Crystal  Symmetry  System  Theory  Remark  Result  measured
CsRb₃Pd₂Te₄  C2  -  DFT-r2SCAN  -  average distance from Cs to its 17 nearest neighbors 4.186 angstrom; average distance from Rb to its 17 nearest neighbors 4.180 angstrom  -
LaMo₅  P4/mmm  -  rev-vdW-DF2  -  volume 18.2 Å³ per atom  -
zircon-type calcium chromate  -  -  DFT-r2SCAN  -  G_H 30.41 GPa; Young's modulus (Voigt–Reuss–Hill average) 80.98 GPa; C11 152.0 GPa; C12 22.96 GPa; C13 47.75 GPa; C33 192.6 GPa  -
Au₃Cu₂  C2/m  -  optB88-vdW  -  DOS within ~0.4 eV of E_F 0.286 states/eV per atom  -
IrCuAl₂  Cmme  -  DFT-HSE06  doubtful: it includes the strain energy of another functional's geometry  heat of formation -0.80 eV per atom  -
HfPt₃S₈  P3̄m1  (0001) biaxial strain, ε = -1.5%  r2SCAN+D3(BJ)  -  volume 19.3 Å³ per atom  -
strontium oxide  P6₃/mmc  -  DFT-PBEsol  -  volume 16.5 Å³ per atom  SrO (Fm-3m): volume = 14.99 Å³/atom (diffraction)
RuPt5  Cmmm  -  DFT-HSE06  -  Debye temperature Θ_D from the average sound velocity 280.5 K  -
TiNi4Ga  Cmmm  on the lattice of ScNi4Ga  DFT-PBEsol  -  calculated band gap 0.00 eV  -
IrPS  P2₁3  +3.6% axial strain along [001] at fixed cross-section  DFT-HSE06  -  calculated smallest valence-to-conduction band gap at the same k-point 3.043 eV; energy difference ΔE with respect to the unstrained lattice 26.78 meV atom⁻¹; tension-positive uniaxial stress 15.24 GPa  -
HgTe  P3221  +1.2% shear strain between [11-20] and [0001]  r2SCAN0  -  calculated band gap 2.09 eV  unstrained HgTe (phase not stated): band gap = 0.0 eV (zero-gap material)
Na₄GaCl₅  C2/m  -  DFT-r2SCAN  -  volume 23.2 Å³ per atom  -
cubic cadmium fluoride  -  -  LDA (VWN)  -  calculated band gap 2.76 eV  band gap = 8.0 eV (approximate)
Rb₂YScS₄  P3̄m1  -  PET-OMat-S (machine-learned potential)  without LO-TO splitting  ω_max(Γ) 328 cm^-1  -
NiAs-type BaO  P63/mmc  started as P63/mmc  DFT-PBEsol  -  energy difference ΔE vs. the rock salt (B1) structure 2.70 meV atom⁻¹  -
YbMn₂Sb₂  P3̄m1  -  LDA (VWN)  not the ground state  DOS within ~0.2 eV of E_F 1.454 states/eV per atom; spin polarisation of the electronic states near the Fermi level -38.50 %; largest single-site spin moment (m_max) 3.949 μ_B  ordered moment = 3.6 μB (for Mn, give or take 0.1, by neutron diffraction)
Sr2RuAlO6  Fm-3m  -  HSE12s  not the ground state  bulk modulus B 198 GPa  -
CsRbCd₂Sb₂  P4mm  -  DFT-PBEsol  -  lowest zone-centre optic mode frequency (negative when imaginary) 23.70 cm^-1  -
Au3As  Pm-3m  -  r2SCAN+D3(BJ)  -  Δn (n_e − n_o) 0.000  -
IrNi  Pmmn  lattice fixed to that of IrRh  BEEF-vdW  -  DOS within ~0.2 eV of E_F 1.673 states/eV per atom; mean Fermi speed 2.228 10⁵ m/s  -
MgCuO₂  Cmme  -  DFT-r2SCAN  -  volume 9.4 Å³ per atom  -
magnesium gallium selenide  P4̄2m  -  DFT-PBEsol  -  volume 24.8 Å³ per atom  -
Y₂Mn₄Sn₃Si  Amm2  -  DFT-r2SCAN  not the ground state  magnetic moment 1.53 μ_B/atom  -
TaNb3B2C2  Cm  -  PET-OMat-S (machine-learned potential)  doubtful: the cell and its end members may not have kept one structure  ΔE_mix vs. Cm TaNb₃B₄ and Cm TaNb₃C₄ 356.8 meV atom⁻¹  -